Calculated properties

At the r2SCAN level, WMoRuIr5 [Pmm2] shows an atomic volume of 14.4 Å3/atom.

At the r2SCAN level, PtRh6Cr [P4/mmm] shows an elastic stiffness constant C13 of 173.4 GPa, an elastic stiffness constant C33 of 393.7 GPa, an elastic stiffness constant C44 of 175.1 GPa, a largest on-site spin moment of 2.690 μ_B, a ν (Hill average) of 0.255 and a speed of sound (longitudinal, polycrystalline) of 5.853 km/s.

At the rVV10 level, CFN [Pmmn] shows an effective mass of electrons of 0.73 m_e.

At the PBEsol level, GaZn2AuSr [I4mm] shows an average DOS within approximately ±0.2 eV of the Fermi level of 0.480 states/eV per atom.

According to r2SCAN, lithium hexafluoromolybdate(IV) (Li2MoF6) [P312] (under biaxial strain of -1.5% in the (0001) plane) has an atomic volume of 10.8 Å3/atom. Experiment gives unstrained Li2MoF6 (P42/mnm) a volume of 11.21 Å³/atom (diffraction).

At the r2SCAN level, CdZnAg4O8 [F-43m] shows an atomic volume of 13.1 Å3/atom.

At the r²SCAN+D3(BJ)-ATM level, RhV3Ti2 [R-3m] shows an average DOS within approximately ±0.2 eV of the Fermi level of 0.544 states/eV per atom.

At the WC level, ordered In0.5Ga0.5P [P3m1] ((0001) biaxial strain, ε_∥ = +3%, ε_⊥ = 0) shows a calculated energy gap of 0.24 eV. In experiments on unstrained In0.5Ga0.5P (alloy, F-43m), the band gap is 1.9 eV (298 K, direct, random alloy (disordered Ga/In)).

At the PBEsol level, Tl3Pd4 [R-3] shows an incompressibility of 110 GPa.

At the PBEsol level, silver(I) arsenate (Ag3AsO4) [R3c] (ε_[11-20] = +0.5%, uniaxial) shows an energy relative to the unstrained structure of 0.015 meV atom⁻¹ and a uniaxial stress (+ tensile, − compressive) of 0.142 GPa.

At the HSE06+D3 level, C5FeO5 [C2/c] (at 1 GPa) shows a unit-cell parameter a of 11.41 angstrom, a lattice parameter b of 6.565 angstrom, a c-axis lattice parameter of 9.025 angstrom, a density ρ of 2.026 g/cc, a ⟨d_NN⟩ of 1.201 angstrom and a shortest C nearest-neighbour distance of 1.141 angstrom. In experiments on C5FeO5 (C2/c), a = 11.71, b = 6.8, c = 9.28 Å (X-ray diffraction, on the paper's own axes).

At the SCAN level, Ca3SiN3 [R-3] (remark: doubtful: it includes the strain energy of another functional's geometry) shows an enthalpy of formation of -1.30 eV per atom.

At the r²SCAN0 level, Au2AgK2FrP2 [C2/m] shows an onset of the high-absorption region (α ≥ 10/μm) of 2.909 eV, a reflectance R at λ = 589 nm of 22.60 %, an index of refraction at 589 nm of 2.812, an imaginary refractive index (589 nm) of 0.000, an index of refraction at 193 nm of 1.326 and an imaginary refractive index (193 nm) of 1.680.

According to PBEsol, LaBaP2O8 [P-3m1] (remark: without LO-TO splitting) has a maximum zone-center phonon frequency (no LO-TO splitting) of 990 1/cm.

According to PBEsol, Sc3Ni2Cd [P4/mmm] has a lowest optical phonon frequency at Γ (imaginary shown as negative) of 81.49 1/cm.

According to r²SCAN0, ZnMgC [P-43m] (remark: doubtful: it includes the strain energy of another functional's geometry) has a ΔE vs. F-43m order of 60.92 meV atom⁻¹.

At the TASK level, Zr2NaCl6 [P-31m] (constrained to the NaTi2Cl6 lattice) shows an average DOS within approximately ±0.2 eV of the Fermi level of 1.058 states/eV per atom.

According to HSE06, SnPtZrSe6 [P3m1] (remark: doubtful: it includes the strain energy of another functional's geometry) has an enthalpy of formation of -0.79 eV per atom.

According to r2SCAN, AlFe14Mn [Cmmm] has an average DOS within approximately ±0.4 eV of the Fermi level of 0.728 states/eV per atom, a spin polarisation of the electronic states near the Fermi level of -13.81 % and a largest on-site spin moment of 2.588 μ_B.

At the r2SCAN level, CoLa2SiGe [Cm] (-2.4% [100] uniaxial strain, lateral dimensions fixed) shows an average DOS within approximately ±0.2 eV of the Fermi level of 0.736 states/eV per atom.

According to PET-OMAD-S (machine-learned potential), Cs2Hg2Se3 [C2/m] has an atomic volume of 34.6 Å3/atom.

According to PBEsol, MnBa2Se4 [Fmmm] (remark: not the ground state) has an atomic volume of 26.8 Å3/atom.

At the PBEsol level, Al6Ti5 [Cmmm] shows an enthalpy of formation of -0.35 eV per atom.

According to WC, Zn2SrTe3 [P-3m1] has an atomic volume of 26.8 Å3/atom.